First-principles data

Formula & Space group & Case & Method & Remark & Room-temperature resistivity [μΩ-cm] & experimental value \\
\hline
delafossite PdCoO2 & R-3m & - & PBEsol & - & 4.4 & resistivity = 1070 μΩ cm (single crystal, along c, 300 K) \\
Y$_3$N$_2$ (yttrium nitride) & P$\bar{3}$m1 & - & PBEsol & - & 22.3 & - \\
Mg-Y-Au compound MgY$_2$Au & P4/mmm & - & PBEsol & - & 55.4 & - \\
L1₁-ordered PtCu & - & - & PBEsol & - & 3.2 & - \\
Ti2MoPd & Fm-3m & - & PBEsol & - & 11.1 & - \\
Y-Ag-Cu-In compound YAgCuIn & F$\bar{4}$3m & - & PBEsol & - & 19.2 & - \\
Hf$_2$Ti$_2$C$_3$ (hafnium titanium carbide) & I4/mmm & at the lattice parameters of Hf$_2$Mo$_2$C$_3$ & r2SCAN & - & 50.4 & - \\
Hf-Ag-In-Sn compound HfAgInSn & Pmmm & - & r2SCAN & - & 16.6 & - \\
Ba-Mg-Pt-Al compound BaMgPt$_2$Al & I$\bar{4}$m2 & - & r2SCAN & - & 16.4 & - \\
Ta₂ZrMoP₄ & Pmm2 & fixed Ta₂NbMoP₄ cell & PBEsol & doubtful & 34.8 & - \\
BaScMg2In2 & P-3m1 & - & PBEsol & - & 51.7 & - \\
Hf$_3$ZrV$_2$N$_6$ (hafnium zirconium vanadium nitride) & P$\bar{6}$m2 & at the lattice parameters of Hf$_3$ZrNb$_2$N$_6$ & r2SCAN & doubtful & 185.5 & - \\
Ca2Cu3 & Immm & - & PBEsol & - & 12.5 & - \\
Zr2CTe & P63/mmc & - & PBEsol & - & 14.9 & - \\
orthorhombic OsB$_2$ & - & +1% biaxial strain parallel to (001) & r2SCAN & - & 29.5 & unstrained OsB2 (orthorhombic, Pmmn): resistivity = 36 μΩ cm (ceramic, 300 K, four-probe ac resistivity) \\
SrRuGe$_3$ (strontium ruthenium germanide) & I4mm & - & PBEsol & - & 45.6 & - \\
CaNiSiGe$_2$ & I4mm & - & r2SCAN & - & 18.6 & - \\
Zr2W3Al & R-3m & - & PBEsol & - & 26.6 & - \\
HfPd2Mg & P63/mmc & - & PBEsol & - & 19.6 & - \\
Hf$_2$CCd & R3m & - & PBEsol & - & 34.2 & - \\
Ti-Ru-In compound Ti$_4$Ru$_3$In & P4/mmm & - & r2SCAN & - & 34.5 & - \\
Mo-Nb compound Mo$_5$Nb$_3$ & P4/mmm & at the lattice parameters of Ta$_5$Nb$_3$ & r2SCAN & - & 6.9 & - \\
Sc$_2$HfSnC (scandium hafnium tin carbide) & P4/mmm & - & PBEsol & - & 29.9 & - \\
Ba-Cu compound Ba$_4$Cu & Pm$\bar{3}$m & - & r2SCAN & doubtful & 64.9 & - \\